Calculated properties

[GGA-PBE] fluorite-type BaF2, pressurized to 8 GPa: computed band-gap energy = 7.4 eV [lab value: BaF2 (Fm-3m) at ambient pressure: band gap 10.5 eV]
[mBJ] BN in No. 216, -3% uniaxial strain parallel to [110]: computed minimum direct band gap = 9.819 eV [lab value: BN (hexagonal (h-BN), P63/mmc): smallest direct gap 6.4 eV (film, 300 K, photocurrent spectroscopy)]
[GGA-PBE] Na2HgO2 in I4/mmm, -4.5% biaxial strain in the (001) plane, other dimensions held: computed band-gap energy = 1.6 eV
[r2SCAN+D3(BJ)] Na3AgBr4 in No. 221: V/N = 25 Å3/atom